Simulation summary

tetragonal TiHfPb2O6 (P4/mmm, No. 123), P4/mmm ordered phase, 33% dissimilar pairs by HSE06 → density 9.311 g/cm³, mean distance to the nearest neighbour 2.137 Å
monoclinic C12Cl8AuN5O3 (C2, No. 5) by r2SCAN+D3(BJ) (remark: doubtful) → mean electron effective mass 5.91 m_e
TaWCo6 (Pmm2), +2% biaxial strain in the (001) plane, other dimensions held by r²SCAN → net magnetic moment 0.52 μB/atom
MgSn3N4 (Pm-3m) by rSCAN → volume 12.6 Å³/atom
monoclinic Bi2Sc2Sb2Se9 (Cm, No. 8) by r2SCAN+rVV10 (remark: doubtful: it includes the strain energy of another functional's geometry) → formation energy -0.88 eV/atom
trigonal Pt5SSe4Te5 (P3m1, No. 156), +1% biaxial (0001) strain at constant perpendicular cell length by r2SCAN+D3(BJ) → density of states within about 0.4 eV of the Fermi level 0.343 states/eV per atom, energy relative to the unstrained cell 3.115 meV/atom, mean in-plane stress, positive in tension 2.250 GPa
Cs3Ag3P2 (R-3m) by HSE06 → theoretical band gap 2.14 eV
trigonal V2SnHf2Se10 (P-3m1, No. 164) by r2SCAN+rVV10 → net magnetic moment 0.15 μB/atom
monoclinic AgLa4S7 (C2/m, No. 12), biaxial ε_∥ = +1.2%, (010) plane by r²SCAN → longest distance from La to its first shell of neighbours 3.582 Å, strain normal to the (010) plane -0.957 %
monoclinic VSrO3 (P2_1/m, No. 11) by r²SCAN → shear modulus (Hill average) 41.82 GPa, Young's modulus (Hill average) 107.8 GPa, largest spin moment on one atom 0.808 μB, Poisson's ratio (Hill average) 0.289, longitudinal speed of sound in a polycrystal 5.868 km/s, transverse speed of sound in a polycrystal 3.195 km/s; vs measured: VSrO3 (Pm-3m): shear modulus = 90 GPa, Young's modulus = 224 GPa
tetragonal Nb2Ni2Si3Ge (P4mm, No. 99), lattice fixed to that of Ni2Mo2Si3Ge by AM05 → density of states within about 0.2 eV of the Fermi level 0.674 states/eV per atom
SrPdS2O (Cmcm) by r2SCAN+rVV10 → density of states within about 0.2 eV of the Fermi level 0.408 states/eV per atom
trigonal Mo3ZrSe2Te6 (P3m1, No. 156) by HSE06 → density of states within about 0.4 eV of the Fermi level 0.140 states/eV per atom
RbKH2S2O6 (P1), -1.5% uniaxial strain along [001] by HSE06 → theoretical band gap 6.44 eV
CsTlZn2Sb2 (P-3m1) by PBEsol → volume 31.4 Å³/atom
rhombohedral Zn2Hg2CdSe5 (R3m, No. 160) by HSE06 → theoretical band gap 0.68 eV
trigonal Zn5MgS3Te3 (P3m1, No. 156) by PBEsol → formation energy -0.58 eV/atom
hexagonal BaHOI (P6_3mc, No. 186) by PBEsol → formation energy -1.98 eV/atom
tetragonal Sn6ScCa (P4/mmm, No. 123) by vdW-DF-C09 → theoretical band gap 0.00 eV
tetragonal W2Ti2N3 (I4/mmm, No. 139) by r²SCAN → density of states within about 0.2 eV of the Fermi level 0.334 states/eV per atom
Ni2Mo3O8 (P63mc), -2% biaxial strain in the (0001) plane by PBEsol+DMFT (remark: doubtful: a label or description may not fit the structure that was computed) → largest lasting moment of a d shell in the paramagnet 1.863 μB, largest instantaneous moment of a d shell 1.917 μB
rhombohedral ordered WS1.5Se0.5 (R3m, No. 160), R3m ordered phase, 15% dissimilar pairs by GFN1-xTB (tight binding) (remark: doubtful: it includes the strain energy of another functional's geometry) → energy relative to the R3m order with 20% unlike pairs -9.683 meV/atom
trigonal In2CuCo3 (P3m1, No. 156) by BEEF-vdW → theoretical band gap 0.00 eV
tetragonal Ni3Pt3GeSi2 (I-4m2, No. 119) by MS0 (remark: doubtful: it includes the strain energy of another functional's geometry) → formation energy -0.46 eV/atom
monoclinic Nb3HfSi2Ge2 (Pm, No. 6) by PBEsol → density of states within about 0.2 eV of the Fermi level 0.563 states/eV per atom
rhombohedral Ni3Pt2Pd3 (R3m, No. 160), at 12 GPa by PBEsol → change in volume -4.590 %
orthorhombic Zn3BeTeS3 (Ima2, No. 46) by r2SCAN0 (remark: doubtful: it includes the strain energy of another functional's geometry) → energy relative to the R3m order 8.834 meV/atom
tetragonal Zn2CuRu (P4_2/mmc, No. 131) by PBEsol+DMFT → largest lasting moment of a d shell in the paramagnet 0.429 μB, largest instantaneous moment of a d shell 1.463 μB, mass enhancement of the quasiparticles 1.381
perfluoronaphthalene (C10F8), uniaxially strained by +1.6% along [010] by rVV10 → energy relative to the unstrained cell 0.033 meV/atom, uniaxial stress, positive in tension 0.095 GPa
Mn3Cu5 (P2/m), on the lattice of Mn3Pd5 by HSE06 → net magnetic moment 0.00 μB/atom
cinnabar (HgS) by vdW-DF3-opt1 → theoretical band gap 1.20 eV; vs measured: band gap = 2.0 eV (hexagonal, 300 K)
Ni5Sn (Cmmm), +3% biaxial strain in the (001) plane by r²SCAN (remark: doubtful: the average over energy may be far from the value at the Fermi level itself, and can even change the other way) → density of states within about 0.2 eV of the Fermi level 1.352 states/eV per atom